DFT results

Task: estimate the CHGNet 0.3.0 (machine-learned potential) result for cubic zirconium(III) nitride (at p = 10 GPa).
Answer: longitudinal sound velocity v_l (polycrystalline) 6.610 km/s, transverse acoustic velocity v_T in polycrystalline form 2.569 km/s and elastic Debye temperature θ_D 381.4 K
As measured, ZrN (B1, Fm-3m) at ambient pressure has a Debye temperature of 515 K (calorimetric, computed per mole of metal atoms, not per mole of all atoms, low-temperature specific heat).

Q: What does SevenNet-l3i5 (machine-learned potential) give for Ni2MgSn [Fm-3m]?
A: The longitudinal sound velocity v_l (polycrystalline) is 4.429 km/s, the transverse acoustic velocity v_T in polycrystalline form is 1.725 km/s and the elastic Debye temperature θ_D is 238.3 K.

Task: estimate the MACE-MPA-0 (machine-learned potential) result for W3Mn [Pm-3n, #223].
Answer: longitudinal sound velocity v_l (polycrystalline) 3.681 km/s, transverse acoustic velocity v_T in polycrystalline form 2.158 km/s and elastic Debye temperature θ_D 289.9 K

Q: What does PET-OMAD-S (machine-learned potential) give for antifluorite dimagnesium stannide?
A: The longitudinal sound velocity v_l (polycrystalline) is 4.533 km/s, the transverse acoustic velocity v_T in polycrystalline form is 2.455 km/s and the elastic Debye temperature θ_D is 277.2 K.
As measured, Mg2Sn (Fm-3m) has a Debye temperature of 240 K.

Task: estimate the SevenNet-0 (machine-learned potential) result for PbSrTi2O6 [Fm-3m] (on the lattice of BaSrTi2O6).
Answer: longitudinal sound velocity v_l (polycrystalline) 6.479 km/s, transverse acoustic velocity v_T in polycrystalline form 3.688 km/s and elastic Debye temperature θ_D 522.9 K

Task: estimate the LDA result for rock salt tin monotelluride [Fm-3m, #225].
Answer: longitudinal sound velocity v_l (polycrystalline) 3.744 km/s, transverse acoustic velocity v_T in polycrystalline form 2.207 km/s and elastic Debye temperature θ_D 233.5 K
In experiments on SnTe (Fm-3m), the longitudinal speed of sound is 3.23 km/s (298 K), the transverse speed of sound is 1.838 km/s and the Debye temperature is 170.5 K (NaCl type, 4.5e+20 carriers per cm³, from elastic constants).

Q: What does MACE-MPA-0 (machine-learned potential) give for InTiO3 [Pm-3m, #221]?
A: The longitudinal sound velocity v_l (polycrystalline) is 7.333 km/s, the transverse acoustic velocity v_T in polycrystalline form is 3.489 km/s and the elastic Debye temperature θ_D is 507.3 K.

Q: What does MACE-MPA-0 (machine-learned potential) give for Na2PtH6 [Fm-3m, #225]?
A: The longitudinal sound velocity v_l (polycrystalline) is 3.823 km/s, the transverse acoustic velocity v_T in polycrystalline form is 2.169 km/s and the elastic Debye temperature θ_D is 322.3 K.

Q: What does vdW-DF-cx give for indium(II) selenide (InSe) [P6_3/mmc, #194]?
A: The longitudinal sound velocity v_l (polycrystalline) is 3.684 km/s, the transverse acoustic velocity v_T in polycrystalline form is 1.992 km/s and the elastic Debye temperature θ_D is 224.0 K.
As measured, InSe (hexagonal) has a Debye temperature of 190 K.

Task: estimate the EAM (force field) result for bcc elemental tantalum (at p = 2 GPa).
Answer: longitudinal sound velocity v_l (polycrystalline) 4.164 km/s, transverse acoustic velocity v_T in polycrystalline form 2.014 km/s and elastic Debye temperature θ_D 257.9 K
Measurements on Ta (Im-3m) at ambient pressure find a longitudinal speed of sound of 4.14 km/s, a transverse speed of sound of 2090 m/s (isotropic, derived from tabulated elastic moduli) and a Debye temperature of 240 K (low-temperature value).

Q: What does PBEsol give for NaSn3 [Pm-3m, #221]?
A: The longitudinal sound velocity v_l (polycrystalline) is 3.161 km/s, the transverse acoustic velocity v_T in polycrystalline form is 1.448 km/s and the elastic Debye temperature θ_D is 164.8 K.

Q: What does PBEsol give for Sr2RuFeO6 [Fm-3m, #225] (remark: doubtful)?
A: The longitudinal sound velocity v_l (polycrystalline) is 6.117 km/s, the transverse acoustic velocity v_T in polycrystalline form is 3.580 km/s and the elastic Debye temperature θ_D is 522.4 K.

Task: estimate the PET-OMat-S (machine-learned potential) result for cubic strontium ferrate(IV).
Answer: longitudinal sound velocity v_l (polycrystalline) 6.711 km/s, transverse acoustic velocity v_T in polycrystalline form 3.982 km/s and elastic Debye temperature θ_D 575.2 K

Task: estimate the MACE-MPA-0 (machine-learned potential) result for galena (lead sulphide) (starting from the halite prototype).
Answer: longitudinal sound velocity v_l (polycrystalline) 3.387 km/s, transverse acoustic velocity v_T in polycrystalline form 1.861 km/s and elastic Debye temperature θ_D 205.2 K
As measured, PbS (Fm-3m) has a longitudinal speed of sound of 3460 m/s (NaCl type), a transverse speed of sound of 1840 m/s (cubic, 298 K) and a Debye temperature of 225 K (NaCl type, calorimetric).

Q: What does MACE-MPA-0 (machine-learned potential) give for RuCrCoSi [F-43m, #216]?
A: The longitudinal sound velocity v_l (polycrystalline) is 6.046 km/s, the transverse acoustic velocity v_T in polycrystalline form is 2.713 km/s and the elastic Debye temperature θ_D is 395.9 K.

Q: What does SevenNet-l3i5 (machine-learned potential) give for L12 VIr3 (in the unit cell of TaIr3)?
A: The longitudinal sound velocity v_l (polycrystalline) is 4.573 km/s, the transverse acoustic velocity v_T in polycrystalline form is 2.502 km/s and the elastic Debye temperature θ_D is 335.6 K.

Task: estimate the PET-OMat-S (machine-learned potential) result for TiGe [F-43m, #216] (in the unit cell of SnGe).
Answer: longitudinal sound velocity v_l (polycrystalline) 2.761 km/s, transverse acoustic velocity v_T in polycrystalline form 0.307 km/s and elastic Debye temperature θ_D 33.71 K

Q: What does SevenNet-0 (machine-learned potential) give for Cu3Au-type MnPt3?
A: The longitudinal sound velocity v_l (polycrystalline) is 3.999 km/s, the transverse acoustic velocity v_T in polycrystalline form is 1.562 km/s and the elastic Debye temperature θ_D is 212.7 K.

Q: What does MACE-MPA-0 (machine-learned potential) give for titanium(III) nitride (TiN) (in the unit cell of ZrN)?
A: The longitudinal sound velocity v_l (polycrystalline) is 6.470 km/s, the transverse acoustic velocity v_T in polycrystalline form is 3.849 km/s and the elastic Debye temperature θ_D is 550.5 K.
Experimentally, unstrained TiN (B1, Fm-3m) has a Debye temperature of 636 K (calorimetric, computed per mole of metal atoms only, low-temperature specific heat).

Q: What does rigid-ion Morse (force field) give for MgZnSc4O8 [F-43m]?
A: The longitudinal sound velocity v_l (polycrystalline) is 8.109 km/s, the transverse acoustic velocity v_T in polycrystalline form is 4.291 km/s and the elastic Debye temperature θ_D is 625.0 K.

Q: What does PET-OMat-S (machine-learned potential) give for SrHfO3 [Pm-3m] (on the lattice of SrMoO3)?
A: The longitudinal sound velocity v_l (polycrystalline) is 6.700 km/s, the transverse acoustic velocity v_T in polycrystalline form is 3.753 km/s and the elastic Debye temperature θ_D is 523.0 K.
Experimentally, unstrained SrHfO3 (orthorhombic perovskite, Pnma) has a longitudinal speed of sound of 6118 m/s (ceramic, 298 K, 91% dense, ultrasonic pulse-echo), a transverse speed of sound of 3531 m/s (ceramic, 298 K, 91% dense, ultrasonic pulse-echo) and a Debye temperature of 490 K (ceramic, from elastic constants, 91% dense, ultrasonic pulse-echo).

Task: estimate the RPBE result for PbSe [Fm-3m] (on the lattice of PbS).
Answer: longitudinal sound velocity v_l (polycrystalline) 3.537 km/s, transverse acoustic velocity v_T in polycrystalline form 1.916 km/s and elastic Debye temperature θ_D 209.7 K
Experiment gives unstrained PbSe (Fm-3m) a longitudinal speed of sound of 3.2 km/s (300 K, ultrasonic pulse-echo), a transverse speed of sound of 1750 m/s (300 K, ultrasonic pulse-echo) and a Debye temperature of 138 K (200 K, calorimetric).

Q: What does PBE give for RhCoAl2 [P4/mmm, #123]?
A: The longitudinal sound velocity v_l (polycrystalline) is 6.797 km/s, the transverse acoustic velocity v_T in polycrystalline form is 3.883 km/s and the elastic Debye temperature θ_D is 552.2 K.

Task: estimate the MACE-MPA-0 (machine-learned potential) result for LiCo2Sn [Fm-3m, #225].
Answer: longitudinal sound velocity v_l (polycrystalline) 4.746 km/s, transverse acoustic velocity v_T in polycrystalline form 2.612 km/s and elastic Debye temperature θ_D 366.5 K

Task: estimate the MACE-MPA-0 (machine-learned potential) result for Heusler VMn2Al [Fm-3m].
Answer: longitudinal sound velocity v_l (polycrystalline) 6.763 km/s, transverse acoustic velocity v_T in polycrystalline form 3.676 km/s and elastic Debye temperature θ_D 530.8 K

Task: estimate the PET-OMat-S (machine-learned potential) result for metacinnabar (mercury(II) sulfide) (in the unit cell of CdS).
Answer: longitudinal sound velocity v_l (polycrystalline) 3.324 km/s, transverse acoustic velocity v_T in polycrystalline form 1.544 km/s and elastic Debye temperature θ_D 174.4 K
Experiment gives unstrained HgS (cinnabar, P3121) a longitudinal speed of sound of 2.4 km/s and a transverse speed of sound of 1.27 km/s. Experiment gives unstrained HgS (phase not stated) a Debye temperature of 152 K (calorimetric, extrapolated to 0 K).

Task: estimate the PET-MAD-S 1.6 (machine-learned potential) result for α-CsPbI3 [Pm-3m].
Answer: longitudinal sound velocity v_l (polycrystalline) 2.312 km/s, transverse acoustic velocity v_T in polycrystalline form 1.238 km/s and elastic Debye temperature θ_D 110.9 K

Q: What does PET-OMat-S (machine-learned potential) give for B1 zinc monoxide?
A: The longitudinal sound velocity v_l (polycrystalline) is 5.975 km/s, the transverse acoustic velocity v_T in polycrystalline form is 2.933 km/s and the elastic Debye temperature θ_D is 451.9 K.
When ZnO (P63mc) is measured, the transverse speed of sound is 2.86 km/s (298 K). When ZnO (wurtzite, P63mc) is measured, the Debye temperature is 400 K (300 K). When ZnO (zincite, P63mc) is measured, the longitudinal speed of sound is 6.4 km/s.

Task: estimate the GFN1-xTB (tight binding) result for 2H-carborundum [P6_3mc, #186].
Answer: longitudinal sound velocity v_l (polycrystalline) 11.37 km/s, transverse acoustic velocity v_T in polycrystalline form 6.721 km/s and elastic Debye temperature θ_D 987.4 K
In experiments on SiC (3-layer polytype, F-43m), the Debye temperature is 1110 K (calorimetric, T→0 limit from published cryogenic heat capacities). In experiments on SiC (phase not stated), the longitudinal speed of sound is 11.94 km/s (typical polycrystalline ceramic, density 3.16 g/cm3) and the transverse speed of sound is 7750 m/s (ceramic, ultrasonic pulse-echo).

Task: estimate the PBEsol result for B1 indium mononitride.
Answer: longitudinal sound velocity v_l (polycrystalline) 6.141 km/s, transverse acoustic velocity v_T in polycrystalline form 3.516 km/s, elastic Debye temperature θ_D 501.2 K and density of electronic states g(E) within roughly 0.2 eV on either side of the Fermi level 0.009 states/eV per atom
As measured, InN (wurtzite, P63mc) has a Debye temperature of 660 K (calorimetric, calorimetry).

Q: What does MACE-MPA-0 (machine-learned potential) give for bcc elemental iron?
A: The longitudinal sound velocity v_l (polycrystalline) is 6.570 km/s, the transverse acoustic velocity v_T in polycrystalline form is 3.563 km/s and the elastic Debye temperature θ_D is 518.4 K.
Measurements on it find a longitudinal speed of sound of 5960 m/s, a transverse speed of sound of 3230 m/s (from measured elastic properties) and a Debye temperature of 453 K (calorimetric, fitted to heat capacity curve).

Task: estimate the SevenNet-0 (machine-learned potential) result for L12 Fe3Pt [Pm-3m].
Answer: longitudinal sound velocity v_l (polycrystalline) 4.126 km/s, transverse acoustic velocity v_T in polycrystalline form 1.599 km/s and elastic Debye temperature θ_D 229.1 K